{"formula": "NdCuO2", "sg": "P63/mmc", "xc": "r2SCAN meta-GGA", "cell volume per atom [A^3/atom]": 17, "experiment": "NdCuO2 (R-3m): volume 16.99 Å³/atom (diffraction)"}